* CaMg7SeSTe6 (Pm): r2SCAN mean electron mass 0.23 m_e
* Ga4TeS3 (P3m1), -2.25% biaxial strain in the (0001) plane: r2SCAN+rVV10 energy relative to the unstrained cell 10.99 meV/atom, mean in-plane stress, positive in tension -3.414 GPa
* In5AlP4As2 (P3m1): PBEsol elastic constant C33 123.4 GPa, elastic constant C44 27.43 GPa, Poisson's ratio (Hill average) 0.292, Vickers hardness (empirical estimate) 4.762 GPa, longitudinal speed of sound in a polycrystal 4.744 km/s, transverse speed of sound in a polycrystal 2.572 km/s
* ZnTe (zinc telluride) (P6422), +1.5% uniaxial deformation along [0001]: LAK volume 27.7 Å³/atom; vs experiment: unstrained ZnTe (F-43m): volume = 28.22 Å³/atom (diffraction)
* Ni2Te (Cmcm), +0.5% biaxial strain in the (010) plane: HSE06 density of states within about 0.2 eV of the Fermi level 0.541 states/eV per atom
* Sn2PtSe6 (P-31m), (0001) in-plane biaxial strain of -0.75%: r2SCAN+rVV10 strain normal to the (0001) plane 0.776 %
* La2Ru2GeSi (P4mm): PET-MAD-S 1.6 (machine-learned potential) elastic constant C44 23.43 GPa, Poisson's ratio (Hill average) 0.245, longitudinal speed of sound in a polycrystal 3.777 km/s, transverse speed of sound in a polycrystal 2.195 km/s, elastic Debye temperature 259.5 K
* Cu4Sn2Se3STe2 (P1): MACE-MPA-0+D3(BJ) (machine-learned potential) (remark: without LO-TO splitting) top optical phonon 295 cm-1
* Cs2LaBiS4 (P2/m): PBEsol bulk modulus 41 GPa
* Ti8Fe3Ni (P422): HSEsol density of states within about 0.4 eV of the Fermi level 0.599 states/eV per atom
* Y3Mg (Pm-3m): HSE06 theoretical band gap 0.00 eV
* CdZn4STe4 (I-4): LDA+U hole mass (harmonic mean over directions) 0.245 m_e
* LaPdSi (I41md), ε = +2.25% along [110], all other strain components zero: PET-OMat-S (machine-learned potential) (remark: without LO-TO splitting) top optical phonon 281 cm-1
* PbBe4SSe4 (I-4m2), same cell size and shape as CdBe4SSe4: HSE06 theoretical smallest direct gap 1.836 eV
* Co2Sn3 (P-3m1): LDA energy of formation 0.08 eV/atom
* NbRh (P4/mmm): LDA lowest optical phonon at the zone centre (negative if imaginary) 161.7 cm⁻¹
* BaBi2Al2O7 (R32), ε_biax = +1.5% in the (0001) plane, all other strains zero: DD-PBE0 theoretical smallest direct gap 5.952 eV
* Ga2AlNAs2 (I-4m2): PET-OMat-S (machine-learned potential) energy of formation -0.20 eV/atom
* Ca4Ni (Pm-3m): PBEsol Poisson's ratio (Hill average) 0.252, longitudinal speed of sound in a polycrystal 4.644 km/s, transverse speed of sound in a polycrystal 2.675 km/s, elastic Debye temperature 275.2 K
* CaPbSe2 (R-3m): WC theoretical band gap 1.28 eV
* NbTiSi (I4/mmm), same cell size and shape as ZrTiSi: PET-OMat-S (machine-learned potential) (remark: without LO-TO splitting) top optical phonon 328 cm-1
* NaMoO2 (R-3m): PBEsol elastic constant C13 85.79 GPa, elastic constant C33 293.4 GPa, elastic constant C44 92.58 GPa, Poisson's ratio (Hill average) 0.264, longitudinal speed of sound in a polycrystal 6.918 km/s, transverse speed of sound in a polycrystal 3.920 km/s
* rhombohedral bismuth (R-3m): BEEF-vdW volume 38.8 Å³/atom; vs experiment: volume = 35.38 Å³/atom (diffraction)
* TiTe2 (P63mc), +1.5% biaxial strain in the (0001) plane: HSE06+D3(BJ) theoretical band gap 0.00 eV; vs experiment: unstrained TiTe2 (P-3m1): band gap = 0 eV (metallic, no gap)